Simulation summary

With DFT (r2SCAN), we obtain for AlTi (R-3m, rhombohedral) a density of states within about 0.2 eV of the Fermi level of 1.042 states/eV per atom and a mean Fermi velocity of 2.994 10⁵ m/s. Calculations on AgBiO4Pt2 (I4/mmm, tetragonal) with MACE-MPA-0 (machine-learned potential) yield an elastic constant C44 of 24.09 GPa and a Poisson's ratio (Hill average) of 0.383. With GW (G0W0 from PBE), we obtain for In2N4ScY (P2/m, monoclinic) a theoretical band gap of 2.65 eV. Calculations on IrLi2O6Os (R3, rhombohedral) with DFT (PBEsol) yield a formation energy of -1.34 eV/atom. With DFT (r2SCAN), we obtain for Cd2Mg2NiZn (F222, orthorhombic) (-1% uniaxial strain along [100]) a longest distance from Cd to its first shell of neighbours of 3.493 Å and a mean transverse strain of 0.327 %. Calculations on LiAsO2 (R-3m) with DFT (PBE) yield a bulk modulus of 96 GPa. Calculations on ordered W0.5Mo0.5SeTe (P-6m2, hexagonal) with SevenNet-0+D3(BJ) (machine-learned potential) yield a volume of 22.1 Å³/atom. Calculations on As3In4N (Pmm2, orthorhombic) with DFT-LDA yield a longest distance from As to its first shell of neighbours of 2.654 Å. Calculations on ordered Hf0.4Zr0.4Ti0.2S2 (R-3m, rhombohedral) with DFT (PBEsol) yield a density of 5.621 g/cm³, a mean distance to the nearest neighbour of 2.507 Å, a lattice constant a of 4.651 Å, a lattice constant c of 42.94 Å and a mean distance from the S site to its first shell of neighbours of 2.753 Å. With SevenNet-l3i5 (machine-learned potential), we obtain for HfMoN2 (P-3m1, trigonal) (-1.6% biaxial strain in the (11-20) plane) a volume of 11.1 Å³/atom. With rigid-ion Morse (force field), we obtain for GeO4Zr (I-4m2, tetragonal) (remark: doubtful: it relaxed to a cell whose proportions differ from the given one's by over 8%) a volume of 12.3 Å³/atom. Experimentally, GeO4Zr (I41/a) has a volume of 10.41 Å³/atom (diffraction). With SevenNet-0 (machine-learned potential), we obtain for Al10MoNb (R-3, rhombohedral) a volume of 15.8 Å³/atom. Calculations on Fe12HgMg16 (Cm, monoclinic) with DFT (PBE) yield a formation energy of 0.18 eV/atom. With vdW-DF-cx, we obtain for Fe2Pt2PdNi3 (Pmm2) (-4.5% uniaxial strain along [001], other dimensions held) a density of states within about 0.2 eV of the Fermi level of 0.859 states/eV per atom, a spin polarisation near the Fermi level of -57.36 % and a largest spin moment on one atom of 2.943 μB. Calculations on ordered Ta0.75Nb0.25C (Cmmm, orthorhombic) (+1% biaxial strain in the (001) plane) with DFT (PBEsol) yield a volume of 11.1 Å³/atom. With MACE-MPA-0+D3(BJ) (machine-learned potential), we obtain for In2N7Sc4Y (Cm, monoclinic) (+2.4% uniaxial strain along [010]) an energy relative to the unstrained cell of 6.984 meV/atom and a uniaxial stress, positive in tension of 7.616 GPa.